Simulation summary

In₄NPAs₂ (Cm, no. 8)
functional: WC
remark: doubtful: it includes the strain energy of another functional's geometry
E − E(Pm order, 62% unlike pairs): 13.95 meV per atom

CdMg₂Se₃ (P3̄m1, no. 164)
functional: PET-OMat-S (machine-learned potential)
atomic volume: 21.9 Å³ per atom

Al3P2As (P3m1), -0.5% uniaxial strain along [0001]
functional: GGA-PBEsol
strain energy: 0.256 meV per atom
stress along the uniaxial loading direction (positive for tension): -0.731 GPa

t-hafnium dioxide
functional: PW91
atomic volume: 11.3 Å³ per atom
experimental value: HfO2 (P21/c): volume = 11.53 Å³/atom (diffraction)

SnVS₄, two-dimensional structure
functional: GGA-PBE
work function φ: 6.01 eV

Pt₂Ni₃Cu₅ (C2/m, no. 12), -1.5% uniaxial strain along [100]
functional: PET-OMat-S (machine-learned potential)
atomic volume: 12.2 Å³ per atom

SnSi3O8 (C2/m)
functional: r²SCAN
atomic volume: 8.8 Å³ per atom

Ta₃W₃C₄ (P3m1, no. 156)
functional: MACE-MPA-0 (machine-learned potential)
atomic volume: 12.3 Å³ per atom

MgZn₅S₆ (Cm, no. 8), +3% uniaxial strain along [001]
functional: HSE06@PBE
calculated energy gap: 3.21 eV

hcp lutecium
functional: GGA-PBE
atomic volume: 29.0 Å³ per atom
experimental value: volume = 29.69 Å³/atom (diffraction)

GeSi₆C (Cm, no. 8)
functional: vdW-DF-cx
atomic volume: 17.9 Å³ per atom

Gd₂CuO₄ (gadolinium copper oxide) (I4/mmm, no. 139), -1.5% uniaxial strain along [001]
functional: GGA-PBE
largest local spin magnetic moment μ_spin: 6.767 μ_B
strain energy: 2.176 meV per atom
stress along the uniaxial loading direction (positive for tension): -3.266 GPa